LuCuTe2 (P3m1) by r2SCAN → electronic permittivity 10.62
trigonal Ag1 Te2 Y1 (P3m1) by r2SCAN → electronic permittivity 8.75
LiAgRa2F6 (Fm-3m) by r2SCAN → electronic permittivity 2.70
rhombohedral Pb1 Sn1 Te2 (R-3m) by r2SCAN → electronic permittivity 33.40 [experimental value: Pb0.50Sn0.50Te (alloy, NaCl type, Fm-3m): electronic permittivity 35.3 (4.5e+20 carriers per cm³, 77 K, p-type, Drude fit, infrared reflectivity)]
monoclinic I1 Mg1 Sb1 Se2 (C2/m) by r2SCAN → electronic permittivity 8.08
tetragonal Bi1 Cr2 Na1 O8 (I-4m2) by r2SCAN → electronic permittivity 4.44, lowest optical vibration at Γ 36 cm⁻¹, highest vibration at Γ, with the longitudinal shift 1002 cm⁻¹, mean frequency of the polar vibrations 70 cm⁻¹
hexagonal H1 I2 La1 (P63/mmc) by r2SCAN → electronic permittivity 4.77
tetragonal ordered Ba0.5Ca0.5LuF5 (I4/mmm) by r2SCAN → electronic permittivity 2.45, lowest optical vibration 49 cm⁻¹, top vibration frequency 527 cm⁻¹
cubic Ag3 Ta1 Te4 (P-43m) by r2SCAN → electronic permittivity 6.73
orthorhombic strontium chlorofluoride (Pnma) by r2SCAN → electronic permittivity 2.78, lowest optical vibration 74 cm⁻¹, top vibration frequency 340 cm⁻¹ [experimental value: SrClF (P4/nmm): electronic permittivity 2.645 (along c)]
ScVO4 (P2/c) by r2SCAN → electronic permittivity 6.06
trigonal Cu1 Te2 Y1 (P3m1) by r2SCAN → electronic permittivity 10.59, lowest optical vibration at Γ 69 cm⁻¹, highest vibration at Γ, with the longitudinal shift 201 cm⁻¹, mean frequency of the polar vibrations 124 cm⁻¹